Simulation summary

At the r²SCAN-L level, TiAl3-type Pd₃Ta shows a formation energy of -0.4 eV atom⁻¹. When it is measured, the formation enthalpy is -144.4 kJ/mol, or -0.3742 eV/atom (direct synthesis calorimetry at 1473 K).
According to RPBE, Na₃Li(SO₄)₂·6H₂O [R3c] has a formation energy of -1.3 eV atom⁻¹.
According to SCAN, covellite CuS [P6₃/mmc] has a formation energy of -0.3 eV atom⁻¹. When it is measured, the formation enthalpy is -53 kJ/mol, or -0.275 eV/atom (hexagonal).
At the r²SCANh level, ferroelectric NaNO₂ shows a formation energy of -0.9 eV atom⁻¹. Experimentally, it has a formation enthalpy of -359 kJ/mol (rhombic, 298 K).
According to r²SCAN+rVV10, V₄KO₁₀ [Cmcm] has a formation energy of -2.6 eV atom⁻¹.
According to HSE06, B11 AgTi has a formation energy of 0.0 eV atom⁻¹. Experimentally, it has a formation enthalpy of -3.199 kJ/mol (powder, direct synthesis calorimetry).
At the PET-OMATPES (a learned potential that was trained on r²SCAN), at its own relaxed structure and not DFT's level, CaC2-type SrC₂ shows a formation energy of -0.1 eV atom⁻¹. In experiments on SrC2 (I4/mmm), the formation enthalpy is -18 kcal/mol, or -0.26 eV/atom (298 K).
According to OFR2, Ru3Sn7 [Im-3m] has a formation energy of -0.2 eV atom⁻¹.
According to r²SCAN+rVV10, Cs5P5Se12 [P-4] has a formation energy of -0.7 eV atom⁻¹.
At the MACE-MPA-0 (a learned potential that was trained on PBE), at its own relaxed structure and not DFT's level, Sn₂Pd [I4₁/acd] shows a formation energy of -0.4 eV atom⁻¹. Measurements on Sn2Pd (I41/acd) find a formation enthalpy of -150 kJ/mol (at 300 K, by direct drop calorimetry).
At the B3LYP level, Ti₂Yb₂O₇ [Fd-3m] shows a formation energy of -3.4 eV atom⁻¹.
At the PBEsol level, perovskite ScSmO₃ shows a formation energy of -3.6 eV atom⁻¹.
According to r2SCAN, Rb2TeI6 [Fm-3m] has a formation energy of -0.9 eV atom⁻¹.
According to vdW-DF3-opt2, CdI2-type MgI₂ [P-3m1] has a formation energy of -1.1 eV atom⁻¹. Experiment gives it a formation enthalpy of -86 kcal/mol (298 K).
At the optB86b-vdW level, tetragonal Be₁₂Ti shows a formation energy of -0.1 eV atom⁻¹.
At the PBEsol level, MgCu2 [Fd-3m] shows a formation energy of -0.1 eV atom⁻¹. Experimentally, MgCu2 (Fd-3m) has a formation enthalpy of -34.79 kJ/mol (powder, solution calorimetry in liquid aluminium).
At the LAK level, UB2 [P6/mmm] shows a formation energy of -0.6 eV atom⁻¹. Measurements on UB2 (P6/mmm) find a formation enthalpy of -39.3 kcal/mol, or -0.568 eV/atom (298 K).
At the rev-vdW-DF2 level, CrB-type NbB shows a formation energy of -0.8 eV atom⁻¹.
At the OFR2 level, Hg₂Pt [P4/mmm] shows a formation energy of -0.1 eV atom⁻¹. Experimentally, it has a formation enthalpy of -44.4 kJ/mol (quoted).
According to r²SCAN+D4, Ga₃Nb₅ [I4/mcm] has a formation energy of -0.4 eV atom⁻¹. Experiment gives it a formation enthalpy of -212 kJ/mol (powder, high-temperature direct synthesis calorimetry).
At the revPBE level, DyFeO3 [Pnma] shows a formation energy of -2.3 eV atom⁻¹. In the lab, it shows a formation enthalpy of -1370 kJ/mol (298.15 K, solid-state electrochemical cells and DSC).
At the MS2 level, chalcopyrite CdSiAs₂ shows a formation energy of -0.1 eV atom⁻¹. Experiment gives it a formation enthalpy of -74.5 kJ/mol.
According to vdW-DF-cx, filled skutterudite CeFe4P12 [Im-3] has a formation energy of -0.8 eV atom⁻¹.
At the RPA level, alpha-ThC₂ (on the r2SCAN structure) shows a formation energy of -0.3 eV atom⁻¹. As measured, it has a formation enthalpy of -122.2 kJ/mol (monoclinic, 298 K).
At the AM05 level, NaSb [P2₁/c] shows a formation energy of -0.3 eV atom⁻¹. Experimentally, it has a formation enthalpy of -66.2 kJ/mol, or -0.343 eV/atom.
At the SCAN level, Ta₅Ge₃ [I4/mcm] shows a formation energy of -0.4 eV atom⁻¹.
According to r²SCAN+D4, chalcopyrite CuAlS2 [I-42d] has a formation energy of -1.0 eV atom⁻¹.
According to HSE06, chalcopyrite InLiTe₂ [I-42d] has a formation energy of -0.8 eV atom⁻¹.
At the r²SCAN+rVV10 level, Ru2TiGe [Fm-3m] shows a formation energy of -0.8 eV atom⁻¹.
According to vdW-DF3-opt2, LiCsSO₄ [Pnma] has a formation energy of -2.0 eV atom⁻¹.
At the revPBE+D3 level, hexagonal InGaO3 [P63/mmc] shows a formation energy of -1.7 eV atom⁻¹.
According to r²SCAN+rVV10, C14 Os₂Y [P6₃/mmc] has a formation energy of -0.3 eV atom⁻¹. Experimentally, it has a formation enthalpy of -74.4 kJ/mol (powder, direct synthesis calorimetry at 1473 K).